Computed values

Compound	Symmetry	System	observed	Theory	Remark	top zone-centre optical mode [cm-1]
GaAs	P4_2/mnm	+2.4% biaxial strain in the (001) plane	unstrained GaAs (F-43m): highest zone-centre phonon 269 cm⁻¹ (far-infrared ellipsometry)	GFN1-xTB (tight binding)	without LO-TO splitting	219
BaCaZnBi2	Cmc2_1	+0.5% biaxial strain in the (001) plane	-	PET-OMAD-S+D3(BJ) (machine-learned potential)	without LO-TO splitting	229
CaHfAu2	P4/mmm	-	-	hybrid DFT (HSE06)	without LO-TO splitting	194
V5Pd	Cmmm	at 3 GPa	-	DFT (r2SCAN)	without LO-TO splitting	298
ordered AlAs0.5Sb0.5	P-4m2	+2.4% biaxial strain in the (001) plane, other dimensions held	-	DFT (r2SCAN)	without LO-TO splitting	346
GeF4	I-43m	at 6 GPa	-	PET-OMat-S+D3(BJ) (machine-learned potential)	without LO-TO splitting	728
2H-AgAlO2	-	+2% uniaxial strain along [0001]	unstrained AgAlO2 (3-layer polytype, R-3m): highest zone-centre phonon 711 cm⁻¹ (powder, Raman)	DFT (r2SCAN)	without LO-TO splitting	791
Y3AgZn2	P4/mmm	-	-	hybrid DFT (HSE06)	without LO-TO splitting	148
PbSi3Ge4	R3m	-2.25% biaxial strain in the (0001) plane	-	DFT-PBEsol	without LO-TO splitting	394
Ag4Zn2InGa	Cmmm	-	-	DFT (r2SCAN)	without LO-TO splitting	171
TiRh5	Cmmm	+2% uniaxial strain along [001]	-	DFT (r2SCAN)	without LO-TO splitting	256
Sn2Zn2S3Se	P3m1	-	-	DFT (r2SCAN)	without LO-TO splitting	311
ZnAl3	P-6m2	-	-	PET-OMAD-S (machine-learned potential)	without LO-TO splitting	289
thortveitite-type Y2Si2O7	-	-	-	DFT (r2SCAN)	without LO-TO splitting	1082
Ba3In2As3P	C2	at 3 GPa	-	DFT-PBEsol	without LO-TO splitting	317
SrAl2C2	P-3m1	-	-	DFT-PBEsol	without LO-TO splitting	558
Y2Ge2O7	C2/m	+2% biaxial strain in the (001) plane	-	PBEsol+SOC	without LO-TO splitting	912
TaW3N4	Cmm2	-	-	DFT-PBEsol	without LO-TO splitting	592
Hg4SSe2Te	R3m	-	-	DFT-PBEsol	without LO-TO splitting	248
ZnTe	P6_3mc	-	ZnTe (zinc blende, F-43m): highest zone-centre phonon 177 cm⁻¹ (single crystal, 300 K, off-resonance Raman)	CHGNet 0.3.0+D3(BJ) (machine-learned potential)	without LO-TO splitting	164
Sc2SbTe	R-3m	-	-	SOGGA	without LO-TO splitting	229
TiTaMnNi	F-43m	+0.5% biaxial strain in the (001) plane	-	hybrid DFT (HSE06)	without LO-TO splitting	268
Mg4ZnCu3	P4/mmm	-	-	DFT-PBEsol	without LO-TO splitting	293
CaZnSn	P4/nmm	-	-	vdW-DF-cx	without LO-TO splitting	193
BeCu2BrCl3	Cm	-2.4% biaxial strain in the (010) plane	-	hybrid DFT (HSE06)	without LO-TO splitting	556
NbVMo	P3m1	-	-	hybrid DFT (HSE06)	without LO-TO splitting	231
HgCd3Te4	Amm2	-	-	hybrid DFT (HSE06)	without LO-TO splitting	142
Mn5As	Cmmm	on the lattice of Co5As	-	DFT-PBEsol	doubtful; without LO-TO splitting	323
Sr2CuGa3	Pmm2	-	-	PET-OMAD-S (machine-learned potential)	without LO-TO splitting	216
NbTiWSi6	P2	-	-	PET-OMAD-S (machine-learned potential)	without LO-TO splitting	400
RhAl3S6	R-3	+1.6% uniaxial strain along [0001], other dimensions held	-	DFT (r2SCAN)	without LO-TO splitting	391
BiCuO4	Cmmm	+1% biaxial strain in the (001) plane	-	DFT-PBEsol	without LO-TO splitting	570